{"compound": "Pt3Ag5", "space_group": "Pm", "method": "PBEsol", "E_form [eV atom⁻¹]": 0.01}
{"compound": "Ge2SSe", "space_group": "R-3m", "method": "SevenNet-0 (machine-learned potential)", "mean atomic volume [Å3/atom]": 21.7}
{"compound": "TaW7", "space_group": "P2/m", "method": "PBEsol", "a-axis length [Å]": 2.746, "lattice parameter b [Å]": 8.963, "cell length c [Å]": 5.253, "D_calc [g/cm^3]": 19.15, "average nearest-neighbor distance [Å]": 2.728, "β angle of the conventional unit cell [deg]": 100.1}
{"compound": "Ga2PAs", "space_group": "R3m", "system": "on the lattice of In2PAs", "method": "HSE06", "calculated VBM–CBM gap [eV]": 0.00, "experimental value": "unstrained GaP0.5As0.5 (alloy, F-43m): band gap = 2.05 eV"}
{"compound": "Y2Si3P4O3", "space_group": "P-421m", "method": "HSE06@PBE", "calculated VBM–CBM gap [eV]": 2.01}
{"compound": "cinnabar HgTe", "method": "PBE", "cell length c [Å]": 10.41, "D_calc [g/cm^3]": 8.076, "average nearest-neighbor distance [Å]": 2.744, "smallest separation between any mercury atom and another atom [Å]": 2.744, "experimental value": "HgTe (F-43m): density = 8.17 g/cm³"}
{"compound": "Co2GaAl", "space_group": "P4/mmm", "method": "r2SCAN", "density of electronic states g(E) within roughly 0.2 eV on either side of the Fermi level [states/eV per atom]": 0.461, "average Fermi velocity [10⁵ m/s]": 2.530}
{"compound": "NaLiFe2F6", "space_group": "Amm2", "system": "+1% uniaxial strain along [100], other dimensions held", "method": "PBEsol", "maximum local spin moment [μ_B]": 3.646, "energy difference ΔE with respect to the unstrained lattice [meV/atom]": 0.000, "σ_uniaxial (tensile > 0) [GPa]": 0.939}
{"compound": "HfZrS2Se2", "system": "nanosheet, -0.75% biaxial strain in its plane", "method": "PBE", "EA [eV]": 5.20}
{"compound": "Ni3In2Bi2", "space_group": "C2/m", "method": "SevenNet-0 (machine-learned potential)", "E_form [eV atom⁻¹]": -0.10}
{"compound": "wurtzite InN", "space_group": "P63mc", "system": "-2.25% biaxial strain in the (10-10) plane", "method": "WC", "remark": "without LO-TO splitting", "highest Γ-point phonon frequency [cm-1]": 573, "experimental value": "InN (F-43m): highest zone-centre phonon = 457 cm⁻¹ (film, Raman scattering)"}
{"compound": "Ga2Cu", "space_group": "Fm-3m", "method": "PBE", "E_form [eV atom⁻¹]": -0.03}
{"compound": "Sr2HfTiO6", "space_group": "C2/m", "method": "LAK", "remark": "doubtful: it includes the strain energy of another functional's geometry", "E_form [eV atom⁻¹]": -3.64}
{"compound": "CoSe", "space_group": "P63/mmc", "method": "WC", "density of electronic states g(E) within roughly 0.2 eV on either side of the Fermi level [states/eV per atom]": 0.927, "average Fermi velocity [10⁵ m/s]": 3.239}
{"compound": "Re4STe7", "space_group": "P3m1", "method": "rev-vdW-DF2", "calculated VBM–CBM gap [eV]": 0.00}
{"compound": "ZrSi5C3Ge3", "space_group": "P3m1", "method": "PBEsol", "D_calc [g/cm^3]": 4.595, "average nearest-neighbor distance [Å]": 2.179, "a-axis length [Å]": 3.055, "cell length c [Å]": 21.71, "average nearest-neighbor distance at the 10-coordinate Zr site [Å]": 2.956}